Computed values

Compound	Symmetry	Case	Functional	Remark	Result	experimental value
HfTiZn	P4/nmm	-	PBEsol+DMFT	-	largest local d moment surviving at long times in the paramagnet 0.176 μ_B; maximum short-time (τ = 0) d-shell moment 1.700 μ_B; quasiparticle mass enhancement factor m*/mb 1.110	-
LaCo3Al2	P6/mmm	-	DFT (PBEsol)	-	length of lattice vector a 5.281 angstrom; cell parameter along the c axis 3.723 angstrom; calculated density 6.827 g/cc; average nearest-neighbor distance 2.513 angstrom; mean interatomic distance between cobalt and its 8 nearest neighbouring atoms 2.523 angstrom	-
Cu2ZnBr4	P-42m	at 4.5 GPa	GFN1-xTB (tight binding)	doubtful: it relaxed to a cell whose proportions differ from the given one's by over 8%	computed minimum direct band gap 2.837 eV	-
SrLiBi	P-6m2	-	DFT-LDA	-	computed minimum direct band gap 0.359 eV	-
RhCuTe4	P2/m	at 2 GPa	DFT (r2SCAN)	-	maximum distance from Te to its first-shell neighbors 2.992 angstrom; ΔV/V0 -5.303 %	-
Ir2Cu3	C2/m	-	PET-MAD-S 1.6 (machine-learned potential)	-	highest Gamma-point phonon wavenumber of the calculated cell 246.3 cm^-1	-
LuAuO2	P63/mmc	-	mBEEF	-	electron band mass 0.61 mₑ	-
ICl	Cm	-	PET-OMat-S+D3(BJ) (machine-learned potential)	-	mean atomic volume 37 Å^3/atom	ICl (P21/c): volume 35.72 Å³/atom (diffraction)